Simulation summary

[RPA@r2SCAN] YRu (#166): energy per atom referenced to the CsCl-type structure = 299.1 meV per atom
[r²SCAN] Sn2LaTaO6 (#148): elastic stiffness constant C13 = 31.10 GPa, elastic stiffness constant C33 = 113.4 GPa, elastic stiffness constant C44 = 54.12 GPa, Poisson's ratio (Voigt–Reuss–Hill average) = 0.318, longitudinal wave velocity of the polycrystalline aggregate = 3.967 km/s, S-wave velocity of the polycrystalline material = 2.051 km/s
[B3LYP] Rb2HfClBr5 (I4mm): computed direct band gap = 4.737 eV
[BLYP] Ti5NbCo6 (#71): DOS within ~0.4 eV of EF = 1.016 states/eV per atom
[GGA-PBEsol] KTaO3 (Pm-3m): computed Eg = 2.08 eV [measured: band gap 3.5 eV (n-type)]
[r2SCAN+rVV10] FeNiTe (#164): net magnetic moment μ = 1.09 μ_B/atom
[r2SCAN+D3(BJ)] SnSSe (P63mc): average volume per atom = 24.7 Å3/atom
[SCAN] ScPt2Cd (P4/mmm), at 10 GPa: DOS within ~0.2 eV of EF = 0.237 states/eV per atom, mean Fermi velocity ⟨vF⟩ = 8.790 10⁵ m/s
[r2SCAN+D3(BJ)] C4H7BrClNS2 (#9), at 2 GPa: computed direct band gap = 2.491 eV
[GGA-PBEsol] manganese monogermanide (#221), on the lattice of MnSi: DOS within ~0.2 eV of EF = 1.062 states/eV per atom, mean Fermi velocity ⟨vF⟩ = 3.588 10⁵ m/s, max. atomic spin moment ms = 0.000 μ_B, near-EF spin polarization = -53.59 % [measured: unstrained MnGe (B20, P213): ordered moment 1.81 μB (for Mn, neutron powder diffraction)]
[PET-OMat-S (machine-learned potential)] zhangpeishanite (BaFCl), on the lattice of BaFBr (remark: without LO-TO splitting): highest optical phonon frequency at Γ = 249 cm^-1
[GGA-PBEsol] AgSnTlS3 (Cmcm), +0.8% biaxial strain in the (001) plane: reflectivity at 589 nm = 45.13 %, refractive index at 589 nm = 4.491, refractive index at 193 nm = 1.365, k at 193 nm = 1.948
[r²SCAN] Hf3Pd2Ni2P4 (#6): ΔHf = -1.03 eV atom⁻¹
[GGA-PBEsol] Ti2VAu (#131): elastic stiffness constant C33 = 349.8 GPa, elastic stiffness constant C44 = 82.81 GPa, Poisson's ratio (Voigt–Reuss–Hill average) = 0.272, longitudinal wave velocity of the polycrystalline aggregate = 5.610 km/s, S-wave velocity of the polycrystalline material = 3.142 km/s, elastic Debye temperature θD = 419.9 K
[MACE-MPA-0 (machine-learned potential)] TaZn3 (#139) (remark: without LO-TO splitting): highest optical phonon frequency at Γ = 206 cm^-1
[r²SCAN] Mn3Pd5 (#10): average volume per atom = 14.9 Å3/atom
[r2SCAN0] Cs2TlCl5 (#107), +1.5% uniaxial strain along [110]: computed direct band gap = 4.632 eV, strain energy = 0.178 meV per atom, axial stress under uniaxial loading (tensile positive) = 0.149 GPa
[SG4] ditungsten boride (#140): computed Eg = 0.00 eV [measured: band gap 0 eV (a metal, no gap)]
[HSEsol] tin monoselenide (#129): computed Eg = 0.37 eV [measured: SnSe (orthorhombic, Pnma): band gap 0.9 eV]
[HSE06+D3] silicon tetrafluoride (#15): computed Eg = 10.26 eV
[PBEsol+DMFT] Li2MoTe4 (#121), at 2 GPa: largest long-lived d-shell local moment in the paramagnetic state = 0.083 μ_B, maximum equal-time d-shell moment = 1.780 μ_B
[HSE06] Li2CaY3S6 (#12): DOS within ~0.4 eV of EF = 0.203 states/eV per atom
[r²SCAN] Hg3Zn5S6Se2 (#156), +1.6% biaxial strain in the (0001) plane: a-axis length = 4.023 Å, c = 26.34 Å, density ρ = 5.753 g cm⁻³, average distance from each atom to its closest neighbor = 2.415 Å, shortest Se–neighbor distance in the first coordination shell = 2.439 Å, maximum first-shell bond length around selenium = 2.625 Å
[MACE-MPA-0 (machine-learned potential)] FePt4Ni4 (#139), -1.6% uniaxial strain along [100]: average volume per atom = 13.2 Å3/atom